Computed values

formula & symmetry & system & functional & result & measured \\
\hline
Ruddlesden-Popper Ba2ZrO4 & I4/mmm, tetragonal & - & evGW@r2SCAN & calculated direct band gap 5.520 eV & - \\
MgZnO2 & P4/nmm & at 3 GPa & HLE17 & calculated direct band gap 3.873 eV & MgZnO2 (alloy, P63mc): band gap = 4.5 eV (film) \\
orthorhombic SiTe & Cmc2_1, orthorhombic & - & HSE & calculated direct band gap 1.099 eV & - \\
monoclinic GaSCl & P2_1/m, monoclinic & cell parameters taken from AlSCl & DD-RSH-CAM & calculated direct band gap 5.768 eV & - \\
K2CdSiSe4 & I-42m & - & HSEsol & calculated direct band gap 2.415 eV; direction-averaged hole mass mh (harmonic mean) 1.144 m0 & - \\
tetragonal AgMn2InTe4 & I-42m, tetragonal & -0.75% biaxial strain parallel to (001) & GGA-PBEsol & calculated direct band gap 1.117 eV & - \\
CrVO4-type GaPO4 & Cmcm & on the lattice of AlPO4 & HSE & calculated direct band gap 6.072 eV & unstrained GaPO4 (P3121): band gap = 7.1 eV \\
monoclinic SrGa4O7 & C2/c, monoclinic & uniaxial strain ε = +0.8% along [001] & N12-SX & calculated direct band gap 4.628 eV & - \\
orthorhombic GeSiO4 & Cmmm, orthorhombic & sheared by +4.5% between the [001] and [100] axes & HSE & calculated direct band gap 5.242 eV & - \\
BeZnSeTe & Pmm2 & - & GLLB-SC & calculated direct band gap 2.436 eV & - \\
Cs2PbCl2At2 & I4/mmm & at 1.5 GPa & AM05 & calculated direct band gap 2.197 eV & - \\
trigonal Pb3Sn3S4Se2 & P3m1, trigonal & uniaxial strain ε = -1% along [0001] & HSE & calculated direct band gap 0.336 eV & - \\
monoclinic Sr2Lu2Cu2Se3S3 & Cm, monoclinic & uniaxial strain ε = +1.5% along [010] & r2SCAN+SOC & calculated direct band gap 1.630 eV & - \\
monoclinic ZnCdP4 & Pc, monoclinic & sheared by +1.5% between the [010] and [001] axes & HSE & calculated direct band gap 2.478 eV & - \\
BeHgMg2S4 & R3m & - & HSE & calculated direct band gap 2.323 eV; direction-averaged hole mass mh (harmonic mean) 0.551 m0; Voigt–Reuss–Hill shear modulus 20.37 GPa; Hill-averaged Young's modulus 55.23 GPa; C11 86.49 GPa; C12 46.96 GPa & - \\
orthorhombic BaZnO2 & Cmcm, orthorhombic & (001) in-plane biaxial strain of -1.5%, no out-of-plane cell relaxation & LDA & calculated direct band gap 2.628 eV & - \\
EuMnSbF & Pmmn & at 4.5 GPa & HSE & calculated direct band gap 1.098 eV; max. atomic spin moment ms 6.690 Bohr magnetons & - \\
cubic MgS2 & Pa-3, cubic & +1% biaxial strain parallel to (001) & r2SCAN+D3(BJ) & calculated direct band gap 2.943 eV & - \\
monoclinic RbAsS2 & Cc, monoclinic & +1% biaxial strain parallel to (010) & M06-SX & calculated direct band gap 3.108 eV & - \\
LaCuOS & P4/nmm & - & evGW@r2SCAN & calculated direct band gap 3.412 eV & optical gap = 3.1 eV (reflectivity) \\
monoclinic SrIn2I4 & C2/m, monoclinic & - & rev-vdW-DF2 & calculated direct band gap 2.467 eV & - \\
orthorhombic Rb2PtSe2 & Immm, orthorhombic & +1.2% biaxial strain parallel to (100) & GLLB-SC & calculated direct band gap 2.604 eV & - \\
h-BN & P63/mmc & -0.5% uniaxial strain along [11-20] & HSE & calculated direct band gap 5.978 eV & BN (hexagonal (h-BN), P63/mmc): smallest direct gap = 6.4 eV (film, 300 K, photocurrent spectroscopy) \\
hexagonal Zn4InGaO7 & P6_3/mmc, hexagonal & (0001) in-plane biaxial strain of +2.4%, no out-of-plane cell relaxation & BEEF-vdW & calculated direct band gap 0.946 eV & - \\